| Formula | Symmetry | System | measured | Method | Remark | Result |
|---|---|---|---|---|---|---|
| SnSiO4 | I41md | - | - | DFT-PBEsol | doubtful | elastic constant C44 97.60 GPa |
| α-cesium lead chloride | - | - | volume 35.22 Å³/atom (diffraction) | PET-MAD-S 1.6+D3(BJ) (machine-learned potential) | - | volume per atom 35.9 Å^3/atom |
| MgSn3O4 | Cm | - | - | DFT (r2SCAN) | - | volume per atom 17.3 Å^3/atom |
| hexagonal B₃N₂As | P6₃/mmc | - | - | rVV10 | - | bulk modulus B_0 90 GPa |
| hexagonal MoSeTe | P6₃mc | - | - | PBE+D3(BJ) | - | energy relative to the P-6m2 ordering with 0% unlike pairs -6.600 meV atom⁻¹ |
| hexagonal zirconium carbide | P6₃mc | - | ZrC (Fm-3m): formation enthalpy -207.1 kJ/mol (298 K) | r²SCAN+SOC | doubtful: it includes the strain energy of another functional's geometry | E_form -0.50 eV/atom |
| NbIr3 | Pm-3m | - | - | LDA (VWN) | - | theoretical VBM–CBM gap 0.00 eV |
| tetragonal KAg₂AsO₄ | I-42m | -1.5% uniaxial strain along [110] | unstrained KAg2AsO4 (I-42m): volume 15.42 Å³/atom (293 K, diffraction) | SevenNet-0 (machine-learned potential) | - | volume per atom 16.2 Å^3/atom |
| monoclinic HfRuN | Pm | on the lattice of HfZrN | - | DFT-PBEsol | doubtful: a control may not isolate what it is meant to, or may not be quite as described | electronic density of states near the Fermi level (within about 0.4 eV) 0.580 states/eV per atom |
| cubic Ti₃AlC | Pm-3m | at 4 GPa | Ti3AlC (perovskite, Pm-3m) at ambient pressure: a = 4.156 Å | DFT-PBEsol | - | unit-cell edge length a 4.109 angstrom; crystallographic density D_x 4.371 g/cm^3; average nearest-neighbor distance 2.225 angstrom; shortest center-to-vertex distance in the C coordination polyhedron 2.054 angstrom; longest C bond length in the first coordination shell 2.054 angstrom; volumetric strain -2.320 % |
| orthorhombic VMnAl₂B₂ | Amm2 | - | - | DFT-PBEsol | - | theoretical VBM–CBM gap 0.00 eV |
| trigonal In₃GaSe₃S | P3m1 | -1.2% biaxial strain in the (0001) plane | - | PET-OMat-S+D3(BJ) (machine-learned potential) | - | E(ε) − E(0) 2.286 meV atom⁻¹; ⟨σ_∥⟩ (tension positive) -1.143 GPa |
| monoclinic Y₃InN₄ | C2/m | - | - | DFT-PBE | without LO-TO splitting | highest-frequency Γ mode without LO–TO splitting 545 cm^-1 |
| Cr2SbTe | P-6m2 | - | - | DFT (LDA) | doubtful: it includes the strain energy of another functional's geometry | E_form 0.22 eV/atom |
| cubic Ti₃CrN₄ | Pm-3m | - | - | DFT-PBEsol | - | theoretical VBM–CBM gap 0.00 eV |
| trigonal Zr₂S₃Te | P3m1 | - | - | PBE+D3(BJ) | - | volume per atom 23.3 Å^3/atom |
| trigonal RuCo₂Ni | P3m1 | - | - | MACE-MPA-0 (machine-learned potential) | - | lowest Γ-point phonon frequency excluding acoustic modes (imaginary reported as negative) 108.2 cm^-1 |
| Al2CTe | R3m | - | - | PET-OMat-S (machine-learned potential) | - | elastic constant C44 18.95 GPa |
| tetragonal Cu₂MnSnTe₄ | I-42m | - | - | DFT-PBEsol | - | electronic density of states near the Fermi level (within about 0.2 eV) 0.258 states/eV per atom; spin polarization ratio near the Fermi energy -1.61 %; maximum site-projected spin moment 4.655 μB |
| tetragonal Pb₂Si₃Ge₅ | I-4m2 | on the lattice of Sn2Si3Ge5 | - | DFT-PBEsol | - | average nearest-neighbor distance 2.452 angstrom; avg. NN distance at the Pb site (4 neighbors) 2.636 angstrom |
| tetragonal lutetium tantalate | P-4m2 | at 3 GPa | LuTaO4 (P2/c) at ambient pressure: volume 11.92 Å³/atom (diffraction) | PET-OMat-S (machine-learned potential) | - | volume per atom 11.1 Å^3/atom |
| MnNiZn2Te4 | Pmm2 | -1% biaxial strain in the (001) plane | - | PET-OMat-S (machine-learned potential) | - | E(ε) − E(0) 0.622 meV atom⁻¹; ⟨σ_∥⟩ (tension positive) -0.356 GPa |
| Sr2SnS4 | Ama2 | -2.4% biaxial strain in the (010) plane | - | mBJ | doubtful | hole conductivity effective mass (directional harmonic mean) 0.974 mₑ |
| orthorhombic SnGeO₄ | Cmmm | +2% biaxial strain in the (001) plane | - | DFT-PBE | - | E(ε) − E(0) 7.164 meV atom⁻¹; ⟨σ_∥⟩ (tension positive) 5.250 GPa |